Ag3BiSe2S2 [C2] / hybrid DFT (HSE06) / theoretical least direct gap: 0.17 eV / theoretical band gap with spin-orbit coupling: 0.17 eV
Co2Fe2YB [Cmmm] / DFT (r2SCAN) / density: 7.06 g/cm³ / energy above competing phases: 127 meV/atom / cohesive energy: 5.04 eV/atom / states at Fermi level: 0.52 per eV per atom
(10-10) Ba3NaO surface [P63/mmc], slab: large / the study of adsorption in BEEF-vdW (on RPBE's structures) / spread of the adsorption energy of H over BEEF-vdW's ensemble: 0.28 eV
TiAs2O7 [C2/c] / DFT (r2SCAN) / density: 4.07 g/cm³ / energy above competing phases: 5 meV/atom / cohesive energy: 4.88 eV/atom
L12 Pt3Mn [Pm-3m] / DFT (r2SCAN) / energy of the cheapest swap of two unlike atoms: 1.21 eV
Ga24RhNb7 [P4/mmm] / DFT (r2SCAN) / shear modulus: 82 GPa / Young's modulus: 204 GPa
NiCu2TeO6 [Ibca] / r2SCAN+U / theoretical least direct gap: 1.88 eV / theoretical band gap with spin-orbit coupling: 1.85 eV
(001) Mn3LiO6 surface [I41/amd] / DFT (r2SCAN) / surface energy: 0.64 J/m2
(100) Nb3HfC4 surface [Cmmm] / DFT (r2SCAN) / surface energy: 1.61 J/m2
Y8Si11 [Imm2] / DFT (r2SCAN) / shear modulus: 67 GPa / Young's modulus: 162 GPa
monoclinic BiLaOS2 / the RPA on parting layers (on PBEsol's orbitals, with r2SCAN+rVV10's spacing and relaxation) / exfoliation energy by the RPA: 32.8 meV/Å²
TaZrN2 [P4/mmm] / DFT (LDA) / net moment: 0.00 μB/atom
YNa5O4 [Immm] / DFT (r2SCAN) / shear modulus: 39 GPa / Young's modulus: 97 GPa
(211) Al2CuTi surface [P4/mmm] / DFT (r2SCAN) / surface energy: 2.08 J/m2
Y2CuSi [Amm2] / r2SCAN+rVV10 (remark: the magnetic order is undecided) / largest atomic moment: 0.07 μB / magnetisation: 0.05 T / size of the spin polarisation at Fermi level: 39 % / lead of parallel spins over the best other order: 1 meV per magnetic atom
Pt3In2 [P63/mmc], (10-11) surface / DFT (r2SCAN) / work function: 4.63 eV
Hf4NiGa [P4/mcc], (221) surface / DFT (r2SCAN) / surface energy: 2.11 J/m2
(103) Rh2HoSi2 surface [I4/mmm] / DFT (r2SCAN) / surface energy: 1.76 J/m2
(312) Ti2Si surface [I4/mcm] / DFT (PBEsol) / surface energy: 2.43 J/m2
(110) OsTi3Zr12Pb16O48 surface [P1] / DFT (r2SCAN) (remark: perhaps lowered by a distortion) / surface energy: 1.07 J/m2
stillwellite-type PrGeBO5 [P31] / hybrid DFT (HSE06) / density: 5.29 g/cm³ / energy above competing phases: -19 meV/atom
In2Cd3Se6 [P3m1] / r2SCAN+rVV10 / bulk modulus: 52 GPa
antiperovskite Li3OBr [Pm-3m] / r2SCAN+rVV10 / volume: 12.2 Å³/atom; vs experiment: volume = 13.35 Å³/atom (diffraction)
MnFeCo2P2 [Pmc21] / DFT (r2SCAN) / bulk modulus: 199 GPa